First-principles data

- KLiPb2Te3 (R3m): DFT (r2SCAN) V/N 34.1 A^3/atom
- tetragonal Ta$_{2}$O$_{5}$ (I$\bar{4}$m2): DFT (r2SCAN) V/N 13.9 A^3/atom [measured: Ta2O5 (Pmmm): volume 12.73 Å³/atom (diffraction)]